DFT results

When SrH4O3 [No. 26] (-0.8% equibiaxial strain in (100)) is calculated with PBE+D3(BJ), the energy relative to the unstrained cell is 0.533 meV/atom and the mean in-plane stress, positive in tension is -0.654 GPa.
When InScO3 [No. 161] is calculated with r2SCAN meta-GGA, the volume is 12.3 Å³/atom.
We ran DFT (PBE) on Ti4Cr2CN [No. 164] and found that its density of states within about 0.2 eV of the Fermi level is 0.615 states/eV per atom, its spin polarisation near the Fermi level is 3.18 % and its largest spin moment on one atom is 2.255 μB.
When SnPbSSe [No. 160] is calculated with DFT (PBEsol) (remark: without LO-TO splitting), the highest zone-center phonon frequency is 185 cm-1.
When Sn3SiO8 [No. 71] is calculated with HSEsol, the calculated smallest direct gap is 2.873 eV.
We ran PET-OMat-S (machine-learned potential) on ZrTiSi2 [No. 31] (+1% equibiaxial strain in (001)) and found that its energy relative to the unstrained cell is 2.924 meV/atom and its mean in-plane stress, positive in tension is 2.820 GPa.
When PtNi3Al4 [No. 123] ([110] axis strained by -4.5%, remaining dimensions unchanged) is calculated with DFT (PBE), the density of states within about 0.2 eV of the Fermi level is 0.408 states/eV per atom.
When S [No. 154] (at 1.5 gigapascals) is calculated with PBE+D3(BJ), the lowest optical phonon at the zone centre (negative if imaginary) is 162.7 cm⁻¹, the mean electronic relative permittivity is 7.427 and the long-wavelength refractive index (mean over directions) is 2.725. As measured, S (α, orthorhombic, Fddd) at ambient pressure has a refractive index of 2.0377 (at 589 nm, orthorhombic).
We ran MACE-MPA-0 (machine-learned potential) on MnFePtNi5 [No. 123] (-1% equibiaxial strain in (100)) and found that its energy relative to the unstrained cell is 2.120 meV/atom and its mean in-plane stress, positive in tension is -2.897 GPa.
We ran DFT-LDA on Hf3SnO8 [No. 38] and found that its volume is 10.7 Å³/atom.
We ran DFT (PBEsol) on lambda-MnO2 and found that its volume is 10.7 Å³/atom. Experiment gives MnO2 (P42/mnm) a volume of 9.21 Å³/atom (diffraction).
When NbSSe [No. 187] ([0001] axis strained by +3%, remaining dimensions unchanged) is calculated with DFT (PBEsol) (remark: doubtful), the density of states within about 0.4 eV of the Fermi level is 0.696 states/eV per atom.
We ran DFT (PBEsol) on GeSiO4 [No. 119] (lattice parameters set to ZrSiO4 values) and found that its mean electron effective mass is 0.23 m_e.
We ran r2SCAN meta-GGA on Ti2MoNbRu4 [No. 47] (-2.4% equibiaxial strain in (100)) and found that its volume is 14.4 Å³/atom.
When Mo3ReS8 [No. 44] (+1.5% strain applied along the [100] axis) is calculated with PBE+D3(BJ), the energy relative to the unstrained cell is 1.879 meV/atom and the uniaxial stress, positive in tension is 2.327 GPa.
When K2LuAgI6 [No. 225] is calculated with DFT (PBEsol), the lattice constant a is 11.72 Å, the density is 4.631 g/cm³ and the mean distance to the nearest neighbour is 3.169 Å.